Crystal; Symmetry; Case; Method; Result; experiment
Sr2PdPtSn6; Amm2; -; r²SCAN; "unit-cell edge length a 6.872 Å; cell parameter along the b axis 6.845 Å; cell length c 11.19 Å; ρ_calc 7.505 g/cm^3; mean nearest-neighbor separation 2.824 Å"; -
Sr2ScSbO6; I4/m; -; RPA@r2SCAN; E_f -3.00 eV atom⁻¹; -
Au3Al; R-3m; -; HSE; calculated bandgap energy 0.00 eV; -
Cd3SnS2Se2; Cmmm; -; mTASK; electronic DOS in a window of about ±0.2 eV centered on the Fermi energy 0.081 states/eV per atom; -
ZnGa2PbN4; Pmm2; -; r²SCAN; "ρ_calc 7.504 g/cm^3; mean nearest-neighbor separation 1.984 Å; unit-cell edge length a 3.321 Å; cell parameter along the b axis 6.632 Å; cell length c 4.702 Å; ⟨dNN⟩ (Pb site, 4-fold coordination) 2.174 Å"; -
TaNbNi; Cmmm; -; MACE-MPA-0 (machine-learned potential); mean atomic volume 15.7 Å³ per atom; -
SnSi11; P-4m2; on the lattice of GeSi11; HSE; calculated direct gap Eg,dir 0.804 eV; -
Na3Ag2AuF6; C2/m; biaxially strained by -0.8% in the (001) plane; GGA-PBEsol; calculated direct gap Eg,dir 1.977 eV; -
monoclinic aluminum niobate; -; -; PET-OMAD-S (machine-learned potential); "Voigt–Reuss–Hill shear modulus 76.80 GPa; VRH Young's modulus 201.5 GPa; isotropic Poisson ratio (VRH) 0.312; longitudinal wave speed cL in a polycrystal 8.064 km s⁻¹; aggregate shear-wave velocity VS 4.215 km s⁻¹; Debye temperature from elastic constants 617.1 K"; -
BaNiGe; Pnma; -; GGA-PBEsol; mean atomic volume 25.2 Å³ per atom; volume 25.03 Å³/atom (293 K, diffraction)
NaIrTe2; P6_3/mmc; biaxially strained by +0.75% in the (0001) plane; GGA-PBEsol; "E_strained − E_unstrained 1.100 meV atom⁻¹; average of the two in-plane principal stresses (tension taken as positive) 0.911 GPa"; -
Sr2In2O5; P4/mmm; -; r²SCAN; E_f -2.26 eV atom⁻¹; -